Calculated properties

At the WC level, wurtzite AlN (space group P63mc) (+3.38% shear strain between [11-20] and [1-100]) shows a CBM effective mass of 0.30 m_e.
At the PET-MAD-S 1.6 (machine-learned potential) level, In8Pt6Si (space group R-3) shows an incompressibility of 113 GPa.
At the r2SCAN+rVV10 level, InCaI3 (space group P2_1/m) shows a volumetric mass density of 4.355 g/cc, an average nearest-neighbor distance ⟨dNN⟩ of 3.149 angstrom, an a-axis length of 9.204 angstrom, a b-axis lattice constant of 4.572 angstrom, a lattice parameter c of 9.776 angstrom and a β angle of the conventional unit cell of 96.84 degrees.
According to TASK, GaSe2 (space group P1) (+0.8% strain applied along the [100] axis) (remark: doubtful) has a mh* (harmonic average over directions) of 1.036 m_e.
According to DFT-HSE06, Al2Zn3O6 (space group R3m) has a calculated electronic band gap of 3.47 eV.
At the DFT-HSE06 level, SrCaZnP2 (space group Cmc21) (-2% biaxial strain in the (001) plane) shows a calculated electronic band gap of 1.63 eV.
According to SevenNet-l3i5 (machine-learned potential), AgMn2Hf3 (space group P4/mmm) (pressurized to 15 GPa) has an average volume per atom of 16.0 Å3/atom.
At the r2SCAN+rVV10 level, Ga3PtCd3Ge2 (space group P-62m) (remark: doubtful) shows a DOS within ~0.2 eV of EF of 0.373 states/eV per atom.
At the DFT-PBEsol level, NiFe3Co4 (space group P-4m2) (pressurized to 6 GPa) shows a calculated electronic band gap of 0.00 eV.
At the M06-SX level, SnCo (space group Pm-3m) shows a calculated electronic band gap of 0.00 eV. In the lab, SnCo (P6/mmm) shows a band gap of 0 eV (metallic, no gap).
At the DFT-PBEsol level, Nd2AlNO3 (space group I4mm) shows an average volume per atom of 11.9 Å3/atom. Measurements on Nd2AlNO3 (I4mm) find a volume of 12.28 Å³/atom (diffraction).
At the r2SCAN+rVV10 level, AlCuS2 (space group P-4m2) shows an average volume per atom of 18.1 Å3/atom. Experiment gives AlCuS2 (I-42d) a volume of 18.57 Å³/atom (diffraction).